First-principles data

Calculations on Co$_2$GeS$_4$ (I$\bar{4}$2m) with HSE06 hybrid DFT (remark: doubtful: it relaxed to a cell whose proportions differ from the given one's by over 8%) yield a volume of 21.3 Å³ per atom. Calculations on TiNiCo$_4$ (F$\bar{4}$3m) with DFT-LDA yield a density of states within about 0.2 eV of the Fermi level of 1.715 states/eV per atom, a spin polarisation near the Fermi level of -67.45 % and a largest spin moment on one atom of 1.202 μB. With optB86b-vdW, we obtain for TaW$_3$ (P4/nmm) a density of states within about 0.2 eV of the Fermi level of 0.330 states/eV per atom. With DFT-LDA, we obtain for Ta$_3$Ir$_4$Cu (Pmmm) a density of states within about 0.2 eV of the Fermi level of 0.801 states/eV per atom. With B1WC, we obtain for Ga$_2$AlN$_2$P (Imm2) (under biaxial strain of +1.5% in the (100) plane) a theoretical smallest direct gap of 0.952 eV. Calculations on In2B4As3Bi3 (P3m1) with HSE06 hybrid DFT yield a volume of 21.7 Å³ per atom. Calculations on BaCaS$_2$ (R$\bar{3}$m) (under biaxial strain of -0.8% in the (0001) plane) with WC yield an energy relative to the unstrained cell of 0.972 meV/atom and a mean in-plane stress, positive in tension of -0.730 GPa. Calculations on Li$_7$O$_2$Cl$_3$ (I4/mmm) with DFT (PBEsol) (remark: doubtful) yield a hole mass (harmonic mean over directions) of 1.567 m_e. Calculations on Ta$_4$Nb$_2$Mo (Cmmm) with AM05 yield a density of states within about 0.4 eV of the Fermi level of 0.962 states/eV per atom. With PBE0-1/3, we obtain for Y$_2$ScInN$_4$ (Pmm2) (uniaxially strained by -2.4% along [001]) a theoretical band gap of 3.17 eV. With DFT-LDA, we obtain for BaSbAs (P2$_1$/m) (remark: doubtful) a density of states within about 0.2 eV of the Fermi level of 0.339 states/eV per atom. Calculations on Zn$_2$Al$_2$S$_2$Se$_3$ (P$\bar{3}$m1) with HSE06+D3 yield a lowest optical phonon at the zone centre (negative if imaginary) of -40.62 cm⁻¹. Calculations on AgCuIn (I4mm) with HSEsol yield a theoretical band gap of 0.00 eV. Calculations on TaPtCuAl (F$\bar{4}$3m) with DFT (PBEsol) yield a formation energy of -0.41 eV per atom. Calculations on CsRb3Sr2Ca2As4 (Fmm2) with DFT (PBEsol) yield a bulk modulus of 21 GPa. With DFT (PBEsol), we obtain for RbCl (R3m) (remark: without LO-TO splitting) a highest zone-center phonon of 151 cm⁻¹. As measured, RbCl (Fm-3m) has a highest zone-centre phonon of 118 cm⁻¹ (film, far-infrared transmission). Calculations on Si$_7$C (Pm) (in the unit cell of Ge$_7$C) with GFN1-xTB (tight binding) (remark: without LO-TO splitting) yield a highest zone-center phonon of 493 cm⁻¹. With DFT-LDA, we obtain for Co$_4$AlIn$_2$Ge (Pmmm) (ε$_{biax}$ = +4.5% in the (001) plane, all other strains zero) a magnetic moment of 0.28 μB per atom. Calculations on Y$_2$MnRu$_3$Si$_4$ (C222) with r2SCAN meta-GGA yield a volume of 16.5 Å³ per atom. Calculations on Ba2OS (R-3m) with LAK yield a theoretical band gap of 2.60 eV. Calculations on Lu$_2$Ti$_2$O$_7$ (C2/m) with DFT (PBEsol) yield a mean electronic relative permittivity of 4.344 and a long-wavelength refractive index (mean over directions) of 2.084. With vdW-DF2, we obtain for MgNa2SiTe4 (#121) a hole mass (harmonic mean over directions) of 0.781 m_e. Calculations on BaPb$_2$O$_3$ (Imma) with HSE06 hybrid DFT yield a volume of 23.3 Å³ per atom. With HISS, we obtain for TiTaGaAl (Pmmm) a lowest optical phonon at the zone centre (negative if imaginary) of 157.6 cm⁻¹. Calculations on HfRuI$_2$Br$_4$ (C2/m) with TM (remark: doubtful) yield a theoretical band gap of 1.45 eV. With r2SCAN+rVV10, we obtain for TiHfTaSe$_6$ (P3m1) a theoretical band gap of 0.00 eV. Calculations on MgCN$_2$ (R$\bar{3}$m) (under biaxial strain of +1% in the (11$\bar{2}$0) plane) with GLLB-SC yield a theoretical band gap of 6.13 eV. Calculations on LaPd2Al (R-3m) with HISS yield an elastic constant C13 of 62.20 GPa, an elastic constant C33 of 118.5 GPa, an elastic constant C44 of 25.12 GPa, a Poisson's ratio (Hill average) of 0.344, a longitudinal speed of sound in a polycrystal of 4.174 km/s and a transverse speed of sound in a polycrystal of 2.033 km/s. Calculations on BaAuZn$_2$Si (I4mm) with DFT (PBEsol) yield a formation energy of -0.43 eV per atom. Calculations on MgCuF$_4$ (P2$_1$/c) with PBEsol+SOC yield a largest spin moment on one atom of 0.724 μB and a largest orbital moment on one atom, in size of 0.077 μB. With DFT (PBEsol), we obtain for PdNiSn4 (P4/mmm) a resistivity times mean free path, ρλ (in the basal plane) of 11.89 10⁻¹⁶ Ω m², a resistivity times mean free path, ρλ (along c) of 12.21 10⁻¹⁶ Ω m², a Poisson's ratio (Hill average) of 0.374, a longitudinal speed of sound in a polycrystal of 3.893 km/s, a transverse speed of sound in a polycrystal of 1.746 km/s and an elastic Debye temperature of 212.1 K. With RPA@r2SCAN, we obtain for AgBaIrH6 (F-43m) a formation energy of -0.28 eV per atom.